At the DFT-HSE06 level, Ti4MoGa (P4/mcc) shows an atomic volume of 16.8 Å^3/atom.
At the DFT-PBEsol level, rhombohedral Al3 As4 Ga5 N4 (R3m, No. 160) shows an atomic volume of 16.4 Å^3/atom.
According to MACE-MPA-0 (machine-learned potential), hexagonal cadmium nitride Cd3N (P-6m2, No. 187) has an atomic volume of 18.7 Å^3/atom.
According to DFT-r2SCAN, cubic sodium barium cadmium antimonide NaBaCdSb (F-43m, No. 216) has an atomic volume of 32.9 Å^3/atom.
According to PET-MAD-S 1.6 (machine-learned potential), Sc4N2Te3 (Pnma) (-3% uniaxial strain along [100]) has an atomic volume of 22.4 Å^3/atom.
At the rev-vdW-DF2 level, trigonal As1 Br1 Te1 (P3m1, No. 156) shows an atomic volume of 28.7 Å^3/atom.
According to DFT-PBEsol, N-Nb2O5 (C2/m, No. 12) has an atomic volume of 14.0 Å^3/atom. In the lab, Nb2O5 (C2/c) shows a volume of 11.91 Å³/atom (diffraction).
According to rev-vdW-DF2, In7GaTe3Se5 (P3m1) (at 4.5 GPa) has an atomic volume of 28.0 Å^3/atom.
At the DFT-HSE06 level, tetragonal yttrium iron platinum silicide Y2FePt3Si4 (P-4m2, No. 115) shows an atomic volume of 16.4 Å^3/atom.
At the r2SCAN+rVV10 level, MoTlOCl4 (C2) (+2% uniaxial strain along [001]) shows an atomic volume of 23.6 Å^3/atom.
At the DFT-r2SCAN level, tetragonal Br2 Ca1 Cl2 Rb2 (I4/mmm, No. 139) shows an atomic volume of 35.3 Å^3/atom.
According to DFT-HSE06, orthorhombic O1 Se2 Si1 Sr1 (P2_12_12_1, No. 19) has an atomic volume of 24.2 Å^3/atom.
According to rMS-RPBEl, tetragonal intermetallic RuMn (P4/mmm, No. 123) has an atomic volume of 12.7 Å^3/atom.
According to MACE-MPA-0 (machine-learned potential), monoclinic intermetallic PdPt5 (C2/m, No. 12) (5 GPa) has an atomic volume of 15.3 Å^3/atom.
At the DFT-HSE06 level, L12 FePd3 (Pm-3m) (at 2.5 GPa) shows an atomic volume of 14.3 Å^3/atom.
According to MACE-MPA-0 (machine-learned potential), tetragonal intermetallic InMn2Rh3 (P4/mmm, No. 123) has an atomic volume of 15.1 Å^3/atom.